Fe₂TiO₅ (ferric titanate) (space group C2/c, #15) was studied in HSE06, where its high-frequency dielectric constant ε∞ equals 5.81, its RI equals 2.41, its Δn equals 0.129, its sub-bandgap reflectance equals 0.171 and its electronic polarisability equals 12.3 Å³ per formula unit. Experimentally, Fe2TiO5 (pseudobrookite, Cmcm) has a refractive index of 2.39 (at 589 nm).
K₂MnF₄ (potassium tetrafluoromanganate(II)) (space group I4/mmm, #139) was studied in r2SCAN+U and HSE06, where its high-frequency dielectric constant ε∞ equals 2.02, its lattice contribution to the static dielectric constant equals 8.31, its RI equals 1.42, its Δn equals 0.007, its sub-bandgap reflectance equals 0.030 and its electronic polarisability equals 6.97 Å³ per formula unit. In experiments on it, the size of the birefringence is 0.0042 (at 632.8 nm, 300 K).
Within r2SCAN, K₂PtH₆ (potassium hexahydridoplatinate) (space group Fm3̄m, #225) is found to have a high-frequency dielectric constant ε∞ of 2.68, a lattice contribution to the static dielectric constant of 2.55, a RI of 1.64, a Δn of 0.000, a sub-bandgap reflectance of 0.058 and an electronic polarisability of 11.5 Å³ per formula unit.
Na3BiMg2O6 (space group C2/m) was studied in HSE06, where its high-frequency dielectric constant ε∞ equals 3.25, its RI equals 1.80, its Δn equals 0.142, its sub-bandgap reflectance equals 0.082 and its electronic polarisability equals 14.1 Å³ per formula unit.
wülfingite (zinc hydroxide) was studied in HSE06, where its high-frequency dielectric constant ε∞ equals 2.44, its RI equals 1.56, its Δn equals 0.003, its sub-bandgap reflectance equals 0.048 and its electronic polarisability equals 4.04 Å³ per formula unit. Experimentally, it has a refractive index of 1.578 (wülfingite, at 589 nm, middle principal value).
Within HSE06, ScPSe2S2 (space group P-1) is found to have a high-frequency dielectric constant ε∞ of 5.82, a RI of 2.41, a Δn of 0.434, a sub-bandgap reflectance of 0.171 and an electronic polarisability of 20.9 Å³ per formula unit.
SrGaGeH (space group P3m1) was studied in HSE06, where its high-frequency dielectric constant ε∞ equals 12.7, its RI equals 3.57, its Δn equals 0.644, its sub-bandgap reflectance equals 0.316 and its electronic polarisability equals 14.6 Å³ per formula unit.
Within HSE06, NbInB₂O₆ (space group Pmn2₁, #31) is found to have a high-frequency dielectric constant ε∞ of 3.73, a RI of 1.93, a Δn of 0.045, a sub-bandgap reflectance of 0.101 and an electronic polarisability of 16.0 Å³ per formula unit.
double perovskite RuTmBa₂O₆ was studied in r2SCAN and HSE06, where its high-frequency dielectric constant ε∞ equals 5.03, its lattice contribution to the static dielectric constant equals 19.2, its RI equals 2.24, its Δn equals 0.000, its sub-bandgap reflectance equals 0.147 and its electronic polarisability equals 19.5 Å³ per formula unit.
Within HSE06, Co₂K₃F₇ (space group C2, #5) is found to have a high-frequency dielectric constant ε∞ of 2.14, a RI of 1.46, a Δn of 0.008, a sub-bandgap reflectance of 0.035 and an electronic polarisability of 11.5 Å³ per formula unit.
olivine-type Ca₂SiSe₄ was studied in HSE06, where its high-frequency dielectric constant ε∞ equals 4.60, its RI equals 2.14, its Δn equals 0.090, its sub-bandgap reflectance equals 0.132 and its electronic polarisability equals 25.4 Å³ per formula unit.
RuFeLaSrO₆ (space group Pc, #7) was studied in r2SCAN+U and HSE06, where its high-frequency dielectric constant ε∞ equals 6.19, its lattice contribution to the static dielectric constant equals 21.0, its RI equals 2.49, its Δn equals 0.055, its sub-bandgap reflectance equals 0.182 and its electronic polarisability equals 18.5 Å³ per formula unit.
Mg3Cr2Si3O12 (space group Ia-3d) was studied in r2SCAN+U and HSE06, where its high-frequency dielectric constant ε∞ equals 3.32, its lattice contribution to the static dielectric constant equals 10.3, its RI equals 1.82, its Δn equals 0.000, its sub-bandgap reflectance equals 0.085 and its electronic polarisability equals 20.4 Å³ per formula unit.
SnTiF₆ (space group C2/c, #15) was studied in r2SCAN, where its high-frequency dielectric constant ε∞ equals 3.01, its RI equals 1.73, its Δn equals 0.070, its sub-bandgap reflectance equals 0.072, its electronic polarisability equals 11.3 Å³ per formula unit and its highest polar LO phonon frequency equals 696 cm-1.
Within r2SCAN, La₆BO₆N₃ (space group Cmcm, #63) (remark: has imaginary modes) is found to have a high-frequency dielectric constant ε∞ of 5.10, a RI of 2.26, a Δn of 0.033, a sub-bandgap reflectance of 0.149, an electronic polarisability of 34.7 Å³ per formula unit and a highest polar LO phonon frequency of 1131 cm-1.
KNdP₄O₁₂ (potassium neodymium tetraphosphate) (space group P2₁, #4) was studied in r2SCAN, where its high-frequency dielectric constant ε∞ equals 2.56, its lattice contribution to the static dielectric constant equals 3.89, its RI equals 1.60, its Δn equals 0.017, its sub-bandgap reflectance equals 0.053 and its electronic polarisability equals 20.3 Å³ per formula unit. In experiments on it, the refractive index is 1.6 (monoclinic).
Bi₂Sr₄O (space group I4mm, #107) was studied in HSE06, where its high-frequency dielectric constant ε∞ equals 8.01, its RI equals 2.83, its Δn equals 0.099, its sub-bandgap reflectance equals 0.228 and its electronic polarisability equals 36.6 Å³ per formula unit.
Within HSE06, CoSr₂PN (space group P2₁/m, #11) is found to have a high-frequency dielectric constant ε∞ of 8.15, a RI of 2.85, a Δn of 1.030, a sub-bandgap reflectance of 0.231 and an electronic polarisability of 17.7 Å³ per formula unit.
Within HSE06, ZnMgO₂ (space group Pmc2₁, #26) is found to have a high-frequency dielectric constant ε∞ of 3.17, a RI of 1.78, a Δn of 0.024, a sub-bandgap reflectance of 0.079 and an electronic polarisability of 4.73 Å³ per formula unit.
spinel CdTm₂S₄ was studied in HSE06, where its high-frequency dielectric constant ε∞ equals 5.27, its RI equals 2.30, its Δn equals 0.000, its sub-bandgap reflectance equals 0.155 and its electronic polarisability equals 24.1 Å³ per formula unit.
ZnTiTeO6 (space group P-31c) was studied in r2SCAN, where its high-frequency dielectric constant ε∞ equals 4.71, its lattice contribution to the static dielectric constant equals 17.4, its RI equals 2.17, its Δn equals 0.324, its sub-bandgap reflectance equals 0.136 and its electronic polarisability equals 13.2 Å³ per formula unit.
gamma′-vanadium(V) oxide (space group Pnma, #62) was studied in HSE06, where its high-frequency dielectric constant ε∞ equals 4.51, its RI equals 2.12, its Δn equals 0.377, its sub-bandgap reflectance equals 0.129 and its electronic polarisability equals 12.4 Å³ per formula unit. In experiments on V2O5 (Pmmn), the electronic permittivity is 4 and the refractive index is 2.42.
GaPtFeO₆ (space group P3̄1c, #163) was studied in HSE06, where its high-frequency dielectric constant ε∞ equals 39.0, its RI equals 6.25, its Δn equals 2.401, its sub-bandgap reflectance equals 0.524 and its electronic polarisability equals 20.7 Å³ per formula unit.
Cr₄CoNiS₈ (space group F4̄3m, #216) was studied in HSE06, where its high-frequency dielectric constant ε∞ equals 8.64, its RI equals 2.94, its Δn equals 0.000, its sub-bandgap reflectance equals 0.242 and its electronic polarisability equals 41.4 Å³ per formula unit.
quartz-type BPO4 (space group P3121) was studied in r2SCAN, where its high-frequency dielectric constant ε∞ equals 2.69, its lattice contribution to the static dielectric constant equals 2.93, its RI equals 1.64, its Δn equals 0.015, its sub-bandgap reflectance equals 0.059 and its electronic polarisability equals 4.95 Å³ per formula unit. Experiment gives it a refractive index of 1.642 (quartz type, at 589 nm, mean index). Experiment gives BPO4 (I-4) a size of the birefringence of 0.0052 (at 1014 nm). Experiment gives BPO4 (tetragonal I-4) an electronic permittivity of 2.7 (single crystal, in the basal plane, 300 K, FTIR reflectivity).
Sr4Sn3O10 (space group I4/mmm) was studied in r2SCAN, where its high-frequency dielectric constant ε∞ equals 3.77, its lattice contribution to the static dielectric constant equals 24.2, its RI equals 1.94, its Δn equals 0.006, its sub-bandgap reflectance equals 0.102 and its electronic polarisability equals 27.2 Å³ per formula unit.
Ca₂Ge₃O₈ (space group C2/m, #12) was studied in HSE06, where its high-frequency dielectric constant ε∞ equals 3.27, its RI equals 1.81, its Δn equals 0.094, its sub-bandgap reflectance equals 0.083 and its electronic polarisability equals 15.5 Å³ per formula unit.
TmKS₂ (space group R3̄m, #166) was studied in r2SCAN, where its high-frequency dielectric constant ε∞ equals 4.44, its lattice contribution to the static dielectric constant equals 6.49, its RI equals 2.11, its Δn equals 0.241, its sub-bandgap reflectance equals 0.127 and its electronic polarisability equals 12.8 Å³ per formula unit.
orthorhombic bismuth metasilicate (space group Cmc2₁, #36) was studied in HSE06, where its high-frequency dielectric constant ε∞ equals 4.37, its RI equals 2.09, its Δn equals 0.134, its sub-bandgap reflectance equals 0.125 and its electronic polarisability equals 14.1 Å³ per formula unit.
Within HSE06, Ba4MgGe2N6 (space group Fddd) is found to have a high-frequency dielectric constant ε∞ of 5.25, a RI of 2.29, a Δn of 0.096, a sub-bandgap reflectance of 0.154 and an electronic polarisability of 33.7 Å³ per formula unit.
half-Heusler PdScSb was studied in HSE06, where its high-frequency dielectric constant ε∞ equals 15.0, its RI equals 3.88, its Δn equals 0.000, its sub-bandgap reflectance equals 0.348 and its electronic polarisability equals 12.5 Å³ per formula unit.
YSc3(BO3)4 (space group P-1) was studied in HSE06, where its high-frequency dielectric constant ε∞ equals 3.31, its RI equals 1.82, its Δn equals 0.083, its sub-bandgap reflectance equals 0.085 and its electronic polarisability equals 21.8 Å³ per formula unit.